DFT results

HSEsol predicts that FrKAgAuTe₂ [P3m1] (1/1 SL) has a volume per atom of 33.5 Å3/atom.

Experiment gives SnAu (P63/mmc) a volume of 22.35 Å³/atom (diffraction). r²SCAN predicts that SnAu [P6/mmm] (1 + 1 superlattice) has a volume per atom of 23.0 Å3/atom.

r²SCAN predicts that ScHfN₂ [P4/mmm] has a volume per atom of 11.4 Å3/atom.

r²SCAN gives Th₂SnPbS₆ [Pm] (1/1 SL) a volume per atom of 25.6 Å3/atom.

SevenNet-l3i5 (machine-learned potential) gives Cu₃FeSe₄ [P4̄3m] a volume per atom of 22.2 Å3/atom.

GFN1-xTB (tight binding) predicts that ordered Si₀.₅Sn₀.₂₅Ge₀.₂₅ [P4̄m2] (3/3 SL) has a volume per atom of 25.1 Å3/atom.

GGA-PBEsol gives ordered HfRuSi₀.₅Ge₀.₅ [P6̄m2] (2/2 SL) a volume per atom of 16.0 Å3/atom.

r²SCAN gives SnGe4C [Cm] a volume per atom of 20.4 Å3/atom.

HSE predicts that SnPbMg₂Se₂Te₂ [P3m1] (1/1 SL) has a volume per atom of 32.0 Å3/atom.

Experimentally, SnO (P4/nmm) has a volume of 17.46 Å³/atom (diffraction). rev-vdW-DF2 gives romarchite (tin monoxide) a volume per atom of 17.9 Å3/atom.

GGA-PBEsol gives Rh₁₀SnPb [Cmmm] (1/1 SL) a volume per atom of 14.6 Å3/atom.

GGA-PBEsol predicts that SrLaAu₄Sn₄ [P4/nmm] (2/2 SL) has a volume per atom of 24.2 Å3/atom.

SevenNet-0 (machine-learned potential) gives TaPt₂Ni [I4/mmm] a volume per atom of 14.9 Å3/atom.

HSE gives ordered Hg₀.₅Zn₀.₂₅Cd₀.₂₅S [Cm] (1/1 SL) a volume per atom of 24.3 Å3/atom.

GGA-PBEsol predicts that Hf₄WRu [P4/mmm] has a volume per atom of 18.5 Å3/atom.

In experiments on AgAl (R-3m), the volume is 17.18 Å³/atom (diffraction). MACE-MPA-0 (machine-learned potential) predicts that AgAl [P2₁/m] has a volume per atom of 17.2 Å3/atom.